Computed values

We ran DD-r2SCANH on Sb substituting for Lu in zircon-type LuVO4 in I41/amd (1 in 6) and found that its theoretical widest gap in the density of states around EF is 3.995 eV and its theoretical occupied-unoccupied gap is 3.995 eV. In the lab, undoped LuVO4 (I41/amd) shows a band gap of 3.8 eV (single crystal). When a substitutional silicon impurity at the arsenic site in Ga4NP2As in Pmm2, #25 (1/4 substitution) is calculated with DFT-HSE06, the theoretical widest gap in the density of states around EF is 0.381 eV and the theoretical occupied-unoccupied gap is 0.000 eV. When a neutral F vacancy (site 2 of 3) in MoF5 in C2/c (36-atom cell) is calculated with DFT-HSE06, the theoretical widest gap in the density of states around EF is 2.761 eV, the theoretical occupied-unoccupied gap is 1.079 eV, the net spin magnetic moment per cell is 7 μ_B and the highest spin moment of any atom is 1.134 μ_B. We ran r2SCANh on a substitutional aluminum impurity at the gallium site (site 3 of 5) in ordered In0.375Ga0.625Te0.125Se0.875 in P3m1, #156 (1/15 substitution) (remark: doubtful) and found that its theoretical widest gap in the density of states around EF is 0.558 eV. When Mg5ZnN4 in Pmmn is calculated with DD-r2SCANH, the theoretical widest gap in the density of states around EF is 2.664 eV and the theoretical occupied-unoccupied gap is 2.664 eV. When Ag2SnSeTe2 in Cm, #8 is calculated with DFT-HSE06, the theoretical widest gap in the density of states around EF is 0.470 eV and the theoretical occupied-unoccupied gap is 0.470 eV. We ran DFT-HSE06 on neutral oxygen at an interstitial site in SrN6 in Fddd, #70 (56-atom supercell) and found that its theoretical widest gap in the density of states around EF is 3.842 eV and its theoretical occupied-unoccupied gap is 3.842 eV. We ran r2SCANh on SbAsTe3 in Pnma, #62 and found that its theoretical widest gap in the density of states around EF is 0.786 eV and its theoretical occupied-unoccupied gap is 0.786 eV. When a substitutional titanium impurity at the niobium site in LiNbO2 in R3m, #160 (1/13 substitution) is calculated with DFT-r2SCAN, the theoretical widest gap in the density of states around EF is 1.780 eV and the theoretical occupied-unoccupied gap is 0.000 eV. We ran RS-DDH on a neutral silver-on-copper antisite in AgCu2VSe4 in P-42m, #111 (32-atom supercell) and found that its theoretical widest gap in the density of states around EF is 1.624 eV and its theoretical occupied-unoccupied gap is 1.624 eV. We ran DFT-HSE06 on a substitutional fluorine impurity at the oxygen site (6-fold site) in RbSr2BiO5 in Immm, #71 (1/20 substitution) and found that its theoretical widest gap in the density of states around EF is 2.288 eV and its theoretical occupied-unoccupied gap is 0.000 eV. When Ba6Ni2SiO7 in P1, #1 (middle dopant–dopant configuration) is calculated with DFT-HSE06, the theoretical widest gap in the density of states around EF is 1.111 eV, the theoretical occupied-unoccupied gap is 1.111 eV, the net spin magnetic moment per cell is 6 μ_B and the highest spin moment of any atom is 1.552 μ_B. When ordered In0.8Al0.2N in I-4m2, #119 is calculated with LC-ωPBE, the theoretical widest gap in the density of states around EF is 6.005 eV and the theoretical occupied-unoccupied gap is 6.005 eV. We ran DFT-r2SCAN on Ba2MgAs2 in Cmc2_1, #36 and found that its theoretical widest gap in the density of states around EF is 1.212 eV and its theoretical occupied-unoccupied gap is 1.212 eV. We ran DFT-HSE06 on a substitutional arsenic impurity at the sulfur site in Tl2HSI in P4mm, #99 (1/6 substitution) and found that its theoretical widest gap in the density of states around EF is 1.030 eV, its theoretical occupied-unoccupied gap is 0.000 eV, its net spin magnetic moment per cell is 1 μ_B and its highest spin moment of any atom is 0.286 μ_B. We ran DFT-HSE06 on a substitutional vanadium impurity at the silicon site in α-quartz SiO2 (1/9 substitution) and found that its theoretical widest gap in the density of states around EF is 2.962 eV, its theoretical occupied-unoccupied gap is 2.962 eV, its net spin magnetic moment per cell is 1 μ_B and its highest spin moment of any atom is 0.787 μ_B. When undoped SiO2 (quartz, P3121) is measured, the band gap is 9.0 eV (approximate). We ran DFT-HSE06 on Zn substituting for Cd in BeCd2O3 in Cmc21 (1 in 16) and found that its theoretical widest gap in the density of states around EF is 2.267 eV and its theoretical occupied-unoccupied gap is 2.267 eV. When a substitutional cadmium impurity at the sodium site in Na2MgH4Se2O10 in P-1, #2 (1/4 substitution) is calculated with DFT-HSE06 (remark: doubtful: the cell isn't fully relaxed), the theoretical widest gap in the density of states around EF is 2.124 eV, the theoretical occupied-unoccupied gap is 2.124 eV, the net spin magnetic moment per cell is 1 μ_B and the highest spin moment of any atom is 0.440 μ_B. When Ta substituting for Zn in Cu2ZnSiS4 in Pmn21 (1 in 4) is calculated with evGW0@r2SCAN, the theoretical widest gap in the density of states around EF is 0.979 eV and the theoretical occupied-unoccupied gap is 0.773 eV. When undoped Cu2ZnSiS4 (orthorhombic, wurtzite-derived, Pmn21) is measured, the band gap is 3.25 eV. We ran SCAN+rVV10 on a substitutional bromine impurity at the oxygen site (site 1 of 4) in SrAl4O7 in C2/c, #15 (1/28 substitution) and found that its theoretical widest gap in the density of states around EF is 3.513 eV and its theoretical occupied-unoccupied gap is 0.000 eV. As measured, SrAl4O7 (C2/c) has an optical gap of 5.11 eV (powder, doped with 15% Dy3+, combustion synthesis, UV absorption). When orthorhombic ZnSiN2 in Pna21 is calculated with DD-r2SCANH, the theoretical widest gap in the density of states around EF is 5.542 eV and the theoretical occupied-unoccupied gap is 5.542 eV. When MgZrO3 in R-3 is calculated with r2SCAN+D3(BJ)-ATM, the theoretical widest gap in the density of states around EF is 5.103 eV and the theoretical occupied-unoccupied gap is 5.103 eV. We ran GW (G₀W₀@HSE06) on M'-type YTaO4 and found that its theoretical widest gap in the density of states around EF is 6.339 eV and its theoretical occupied-unoccupied gap is 6.339 eV. In the lab, it shows a band gap of 5.1 eV (powder, absorption edge and luminescence excitation). When a substitutional tin impurity at the yttrium site in scheelite-type YVO4 (1/4 substitution) is calculated with DFT-HSE06, the theoretical widest gap in the density of states around EF is 2.970 eV and the theoretical occupied-unoccupied gap is 0.000 eV. Experimentally, undoped YVO4 (zircon, I41/amd) has a band gap of 3.8 eV (single crystal, optical absorption and reflectance). When a substitutional sodium impurity at the calcium site in Ca2SnO4 in Pbam, #55 (1/8 substitution) is calculated with DFT-r2SCAN, the theoretical widest gap in the density of states around EF is 3.383 eV and the theoretical occupied-unoccupied gap is 0.000 eV. As measured, undoped Ca2SnO4 (Pbam) has a band gap of 5.05 eV. We ran DFT-r2SCAN on a substitutional gallium impurity at the carbon site in KAgCO3 in Ibca, #73 (1/4 substitution) and found that its theoretical widest gap in the density of states around EF is 2.631 eV and its theoretical occupied-unoccupied gap is 0.000 eV. When a substitutional hafnium impurity at the magnesium site in MgCN2 in R-3m, #166 (1/16 substitution) is calculated with DFT (LDA), the theoretical widest gap in the density of states around EF is 3.084 eV and the theoretical occupied-unoccupied gap is 0.000 eV. When a substitutional aluminum impurity at the mercury site in Ag2HgGeS2Se2 in C2, #5 (1/4 substitution) is calculated with DFT-HSE06, the theoretical widest gap in the density of states around EF is 0.588 eV and the theoretical occupied-unoccupied gap is 0.000 eV. We ran DFT-HSE06 on a substitutional antimony impurity at the phosphorus site (site 3 of 4) in In3P2As in Pm, #6 (dopant: Sb, 25%) and found that its theoretical widest gap in the density of states around EF is 0.305 eV and its theoretical occupied-unoccupied gap is 0.305 eV. We ran DFT-HSE06 on a substitutional niobium impurity at the tantalum site in TaO2F in Imma, #74 (1/8 substitution) and found that its theoretical widest gap in the density of states around EF is 3.994 eV and its theoretical occupied-unoccupied gap is 3.994 eV. In the lab, undoped TaO2F (perovskite-type with empty A site, Pm-3m) shows a band gap of 4.1 eV (powder, diffuse reflectance). When a neutral aluminum-on-phosphorus antisite (next to 4 Al) in ordered In0.4Al0.6P0.4As0.6 in Cm, #8 (30-atom supercell) is calculated with DFT-HSE06 (remark: doubtful), the theoretical widest gap in the density of states around EF is 0.768 eV, the net spin magnetic moment per cell is 0.250 μ_B and the highest spin moment of any atom is 0.050 μ_B. We ran DFT-HSE06 on a substitutional strontium impurity at the calcium site in Ca2CoTeO6 in P2_1/c, #14 (1/8 substitution) and found that its theoretical widest gap in the density of states around EF is 3.287 eV, its theoretical occupied-unoccupied gap is 3.287 eV, its net spin magnetic moment per cell is 12 μ_B and its highest spin moment of any atom is 2.696 μ_B.